DFT results

PBEsol run on Ti2CuPdAl2 [C2/m, #12] finished: incompressibility = 141 GPa
PET-OMAD-S (machine-learned potential) run on Ba2ScTiO6 [Fm-3m] finished: incompressibility = 144 GPa
PBEsol run on LaSi2NbO8 [I-4m2, #119] finished: incompressibility = 186 GPa
PET-OMat-S (machine-learned potential) run on FeIr2Rh2 [Cm, #8] (remark: not the ground state) finished: incompressibility = 227 GPa
r2SCAN run on Ga5N3P2 [R3m, #160] finished: density of states N(E) averaged over approximately EF ± 0.2 eV = 0.043 states/eV per atom
HSE06 run on MoCu [Pmmn], on the lattice of TaCu finished: density of states N(E) averaged over approximately EF ± 0.2 eV = 0.566 states/eV per atom, mean carrier speed at the Fermi energy = 4.759 10⁵ m/s
HSE06+D3(BJ) run on Nb4ZrS9Te [P3m1] finished: calculated band-gap energy = 0.00 eV
SevenNet-l3i5+D3(BJ) (machine-learned potential) run on BeZnTeS [Pm, #6] finished: incompressibility = 62 GPa
HSE06 run on rock-salt zinc(II) oxide, under uniaxial strain of +1% in the [001] direction finished: calculated band-gap energy = 2.65 eV; vs measured: unstrained ZnO (wurtzite, P63mc): band gap 3.2 eV
HSE06 run on K2Li2ZrTe4 [C222] finished: calculated minimum direct band gap = 2.184 eV
BEEF-vdW run on NaAuF6 [R-3, #148] finished: lowest ω_opt(Γ) (< 0 if imaginary) = -76.26 cm^-1
HSE12s run on ditungsten boride (W2B) [I4/mcm, #140] finished: density of states N(E) averaged over approximately EF ± 0.2 eV = 0.438 states/eV per atom
AM05 run on AgInAu2Sn2 [R3m, #160] (remark: doubtful: it includes the strain energy of another functional's geometry) finished: E_form = -0.17 eV atom⁻¹
PBEsol run on Zn7Se3Te4 [R3m, #160] finished: lowest ω_opt(Γ) (< 0 if imaginary) = 24.72 cm^-1
SevenNet-l3i5 (machine-learned potential) run on MgHfPtZn [F-43m], at 5 GPa finished: mean atomic volume = 16.6 Å³/atom
optB88-vdW run on Bi3SbSe6 [R3m, #160] finished: mean atomic volume = 29.7 Å³/atom
HSE06+D3 run on titanium trisulfide (TiS3) [P2_1/m, #11] finished: mass density = 3.241 g/cm^3, nearest-neighbor distance averaged over all atoms = 2.226 Å, unit cell dimension a = 4.945 Å, length of lattice vector b = 3.378 Å, cell length c = 8.900 Å, β (conventional cell) = 96.83 degrees; vs measured: density 3.25 g/cm³ (x-ray), a = 4.948, b = 3.379, c = 8.748 Å (single crystal, single-crystal X-ray diffraction, on the paper's own axes)
rev-vdW-DF2 run on CaSeS [Cmcm, #63] finished: E_form = -1.33 eV atom⁻¹
HSE06 run on Cs2Li3I5 [C2/m], at 4 GPa finished: calculated band-gap energy = 4.80 eV
LDA run on PbWF6 [Fm-3m, #225] finished: calculated band-gap energy = 0.00 eV
r2SCAN run on ZnMnF6 [R-3, #148] finished: maximum local spin moment = 2.578 Bohr magnetons
r2SCAN run on MgCdTe2 [Pmn2_1, #31] finished: lowest ω_opt(Γ) (< 0 if imaginary) = 31.41 cm^-1, direction-averaged lattice contribution to the thermal conductivity at 300 K = 4.865 W/m·K, mean phonon thermal conductivity κph at 300 K, excluding phonon-isotope scattering = 4.971 W/m·K
r2SCAN+rVV10 run on 4H-SnS2 [P63mc] finished: mean atomic volume = 23.1 Å³/atom
HSE06 run on ZrNb3C3 [R3m, #160] finished: mean atomic volume = 12.8 Å³/atom
r2SCAN run on Mg2Hg2SSe3 [P3m1, #156] finished: calculated band-gap energy = 0.56 eV
PBEsol run on KGaGeSeS3 [P1, #1] finished: mean electronic dielectric constant ε∞ = 5.223, static refractive index n(0) averaged over directions = 2.285
PET-MAD-S 1.6 (machine-learned potential) run on Ca2Pt3Si [R-3m, #166] (remark: without LO-TO splitting) finished: highest-frequency Γ mode without LO–TO splitting = 272 cm^-1
HSE06 run on anti-K2NiF4-type Ba4Bi2O finished: mean atomic volume = 37.4 Å³/atom
MACE-MPA-0 (machine-learned potential) run on Ca3MnCuO5 [Imm2, #44] finished: mean atomic volume = 13.0 Å³/atom
HSE03 run on Hf2N2S [Immm, #71] finished: calculated minimum direct band gap = 2.942 eV
r2SCAN+D3(BJ)-ATM run on Ti2WC2Si [P-6m2, #187] finished: E_form = -0.70 eV atom⁻¹
r2SCAN+D3(BJ)-ATM run on Ag3ScCl6 [R-3, #148] finished: E_form = -1.39 eV atom⁻¹